- SnGeTi₂O₆ [Pm, monoclinic]: HSE03 computed E_gap 3.10 eV
- CsSbTe2 [R-3m]: PBEsol computed E_gap 0.68 eV
- Sr₂AuN [R-3m, rhombohedral]: PET-MAD-S 1.6 (machine-learned potential) ΔH_f -0.74 eV atom⁻¹
- 1T-PdSe₂, at 2 GPa: rVV10 computed E_gap 0.00 eV [expt.: PdSe2 (Pbca) at ambient pressure: band gap = 0.4 eV (powder, resistivity)]